[CHGNet 0.3.0 (machine-learned potential)] WPb2 (P6222): volume = 23.7 Å³/atom
[DFT-LDA] YScTa2O8 (P2), -1.5% uniaxial strain along [100]: volume = 11.7 Å³/atom
[GGA-PBEsol] Al8LaMn4 (I4/mmm), under biaxial strain of -2.25% in the (001) plane: net magnetic moment μ = 0.62 Bohr magnetons per atom
[r2SCAN meta-GGA] CO9Sr4V2 (Imm2): max. atomic spin moment m_s = 1.860 μB
[GGA-PBEsol] CdS2Zn (P63mc), under biaxial strain of +2% in the (10-10) plane: lowest optical phonon frequency at Γ (imaginary shown as negative) = 36.43 cm-1
[PET-MAD-S 1.6 (machine-learned potential)] HfZr2WI12 (R-3m): enthalpy of formation = -0.64 eV/atom
[GGA-PBE] CHgRu3 (Pm-3m), ε_[110] = -3%, uniaxial (remark: doubtful): DOS spin polarization near E_F = -21.84 %, max. atomic spin moment m_s = 0.172 μB
[GGA-PBE] CoNiSi2 (P21), +1% uniaxial strain along [001]: a-axis lattice constant = 4.444 angstrom, lattice constant b = 4.451 angstrom, cell length c = 4.513 angstrom, calculated density = 6.465 g/cm3, avg. NN distance r_NN = 2.341 angstrom, smallest first-neighbour distance of silicon = 2.323 angstrom
[DFT-LDA] FeMnNi9Pt (Amm2) (remark: doubtful: it includes the strain energy of another functional's geometry): enthalpy of formation = -0.02 eV/atom
[PET-OMAD-S (machine-learned potential)] magnesium phosphide (P-3m1): volume = 19.2 Å³/atom; vs experiment: Mg3P2 (Pn-3m): volume 20.75 Å³/atom (diffraction)
[GGA-PBE] GeLaO8SiTa (I-4m2), under biaxial strain of +0.75% in the (100) plane: volume = 12.8 Å³/atom
[mBJ] HfO6Si2 (C222): computed smallest valence-to-conduction band gap at the same k-point = 7.785 eV
[GGA-PBE] Mg4MnCdTl (P-1): volume = 21.5 Å³/atom
[GGA-PBEsol] Hf2S3Se, free-standing 2D crystal: avg. NN distance r_NN = 2.543 angstrom, geometric thickness (center to center of the outermost atoms) = 3.054 angstrom, a-axis lattice constant = 3.619 angstrom, lattice constant b = 6.265 angstrom, average Hf-site bond length (6 nearest neighbors) = 2.559 angstrom
[r2SCAN meta-GGA] GeVZn2 (P4/mmm) (remark: doubtful): enthalpy of formation = -0.03 eV/atom
[AM05] Br6CaLaNa (P312) (remark: without LO-TO splitting): highest optical phonon frequency at Γ = 172 cm-1